DFT results

Formula & Space group & Case & Functional & Remark & Result & experiment \\
\hline
iron nickel bromide (FeNiBr$_4$) & C2/m, monoclinic & - & rev-vdW-DF2 & - & density 5.026 g/cm³; mean distance to the nearest neighbour 2.556 Å; lattice constant a 12.42 Å; lattice constant b 3.665 Å; lattice constant c 6.393 Å; β of the conventional cell 99.80 ° & - \\
VAlS3 & R32 & - & PBEsol+U & - & net magnetic moment 0.40 μB per atom & - \\
gallium scandium aluminum oxide (GaScAl$_2$O$_6$) & Pmma, orthorhombic & Pmma-type order, 67% pairs of dissimilar atoms & MACE-MPA-0 (machine-learned potential) & - & formation energy -2.88 eV per atom & - \\
ScTaO$_4$ (scandium tantalate) & Cmc2$_1$, orthorhombic & +1.5% strain applied along the [010] axis & DFT-PBE & - & calculated band gap 3.44 eV & - \\
niobium tungsten molybdenum selenide (NbW$_2$MoSe$_8$) & Imm2, orthorhombic & ε$_{biax}$ = +1.5% in the (010) plane & PBE+D3(BJ) & - & energy relative to the unstrained cell 5.684 meV/atom; mean in-plane stress, positive in tension 3.086 GPa & - \\
barium strontium vanadium oxide (Ba$_2$SrV$_6$O$_{15}$) & C2, monoclinic & - & DFT-r2SCAN & - & largest spin moment on one atom 0.960 μB & - \\
Cd$_2$AsCl & P3m1, trigonal & +2% strain applied along the [0001] axis & PW91 & - & lowest optical phonon at the zone centre (negative if imaginary) 35.44 cm⁻¹ & - \\
alpha-Ga4GeO8 & C2/m & - & DFT (LDA) & - & volume 10.7 Å³ per atom & volume 10.84 Å³/atom (diffraction) \\
indium scandium zinc oxide (InScZnO$_4$) & R3m, rhombohedral & lattice parameters set to InGaZnO$_4$ values & r2SCAN+rVV10 & - & hole mass (harmonic mean over directions) 1.698 m_e & - \\
barium hafnium tin oxide (Ba$_3$HfSn$_2$O$_9$) & Cmmm, orthorhombic & - & DFT-PBE & - & volume 14.7 Å³ per atom & - \\
lead titanium tin oxide (Pb$_2$TiSnO$_6$) & P4/mmm, tetragonal & P = 15 GPa & GLLB-SC & - & calculated band gap 3.30 eV & - \\
tin zinc sulfide (SnZnS$_2$) & R3m, rhombohedral & ε$_{biax}$ = +2.4% in the (0001) plane & rev-vdW-DF2 & - & volume 25.5 Å³ per atom & - \\
Fe-Ni compound Fe$_4$Ni & R$\bar{3}$m, rhombohedral & P = 6 GPa & DFT-PBE & - & volume 10.6 Å³ per atom & - \\
BaSr$_2$MgSi$_2$O$_8$ & P$\bar{3}$m1, trigonal & - & DFT-PBE & - & volume 13.5 Å³ per atom & - \\
WTiCAl & R3m, rhombohedral & - & MACE-MPA-0 (machine-learned potential) & - & formation energy -0.43 eV per atom & - \\
Ba$_2$FeNbO$_6$ (BFN) & Amm2, orthorhombic & ε$_{biax}$ = -0.5% in the (001) plane & DFT-PBE & - & longest distance from Fe to its first shell of neighbours 2.249 Å; strain normal to the (001) plane 0.284 % & - \\
titanium molybdenum selenide (TiMoSe$_4$) & P$\bar{6}$m2, hexagonal & +1.5% strain applied along the [0001] axis & DFT (LDA) & - & density of states within about 0.2 eV of the Fermi level 0.242 states/eV per atom & - \\
calcium lanthanum bismuth oxide (CaLaBi$_2$O$_6$) & Fm$\bar{3}$m, cubic & - & DFT-PBE & - & shear modulus (Hill average) 40.27 GPa; Young's modulus (Hill average) 107.9 GPa; elastic constant C11 229.8 GPa; elastic constant C12 53.80 GPa; elastic constant C44 22.39 GPa; Poisson's ratio (Hill average) 0.340 & - \\
CoCuSn2 & P-6m2 & - & DFT-PBE & - & volume 18.1 Å³ per atom & - \\
HgSO$_4$ (mercuric sulfate) & Pmn2$_1$, orthorhombic & - & HSE03 & - & calculated smallest direct gap 3.505 eV & - \\
SrBi2TiO6 & R32 & - & DFT (LDA) & - & hole mass (harmonic mean over directions) 0.562 m_e & - \\
In4Se3S & R3m & - & r2SCAN+D3(BJ) & - & mean electron effective mass 0.10 electron masses & - \\
Hf-Ag compound Hf$_2$Ag & I4/mmm, tetragonal & P = 3 GPa & MACE-MPA-0 (machine-learned potential) & without LO-TO splitting & highest zone-center phonon frequency 156 cm⁻¹ & - \\
PtCu2Al & C2/m & -1% uniaxial strain along [100] & DFT-PBEsol & - & density of states within about 0.2 eV of the Fermi level 0.303 states/eV per atom; mean Fermi velocity 8.365 10⁵ m/s & - \\